TlGaSSe (P6̄m2), Pb dopant on a Ga site (Pb_Ga), 5.56% Pb / rVV10 / cell parameter a: 3.962 Å / c: 16.17 Å / avg. dopant–NN distance (4 neighbors): 3.034 Å / volumetric strain based on volume per atom: 1.178 %
zinc-blende SnC, (1 1 0) surface plane, 7.1 Å film, hydrogen-capped / DFT-LDA / ionisation energy: 4.67 eV
LaMn2Ge2 (I4/mmm) / GGA-PBE / cell parameter a: 4.056 Å / c: 11.13 Å [measured: a = 4.19, c = 10.95 Å (single crystal, X-ray diffraction)]
CoNiB2 (P21/m) / GGA-PBEsol / separation of the closest pair of atoms: 1.810 Å
Al2TeSe (R3m), sheet, 1 layer / HSE06@PBE (remark: doubtful) / electron affinity: 3.36 eV
Nb₃W₅ (Im3̄m) / GGA-PBEsol / N(E) within ~0.4 eV of EF: 0.492 states/eV per atom / Voigt–Reuss–Hill shear modulus: 113.0 GPa / Hill Young's modulus EH: 297.1 GPa / single-crystal elastic constant C11: 449.9 GPa / single-crystal elastic constant C12: 177.0 GPa / single-crystal elastic constant C44: 99.55 GPa
Lu₂CaS₄ (I4₁/amd) / HSE06@PBE / theoretical widest gap in the density of states around EF: 3.716 eV / theoretical energy gap between occupied and unoccupied states: 3.716 eV
δ-Pd2Al3 (P-3m1), (0001) surface, 15.7 Å film / SevenNet-0 (machine-learned potential) / E_surf: 1.23 J m⁻²